Computed values

| Formula | Space group | Method | Calculated energy band gap [eV] | experimental value |
|---|---|---|---|---|
| KCaY(PO4)2 | P6_4 | hybrid DFT (HSE06) | 6.73 | - |
| SrCa2AlO4F | I4/mcm | hybrid DFT (HSE06) | 6.45 | - |
| Ag7Hg4AlSn3TcTe8Se8 | P1 | hybrid DFT (HSE06) | 0.56 | - |
| MgCoS2 | I-42d | hybrid DFT (HSE06) | 3.25 | - |
| MgHfN2 | R-3m | hybrid DFT (HSE06) | 2.18 | - |
| Ag2Ta4O11 | R-3c | G0W0 with spin-orbit coupling | 4.26 | band gap = 3.9 eV (powder) |
| Mg3Si2O5(OH)4 | P31m | hybrid DFT (HSE06) | 6.28 | - |
| BeAl15Hf7VO40 | P1 | r2SCAN0 | 4.64 | - |
| Ca2HfTiO6 | P2_1/c | r2SCAN+U | 2.86 | - |
| Ca4As2O | I-42d | hybrid DFT (HSE06) | 1.53 | - |
| TeSO6 | C2/m | hybrid DFT (HSE06) | 2.33 | - |
| BaGeN2 | Cmce | hybrid DFT (HSE06) | 3.41 | - |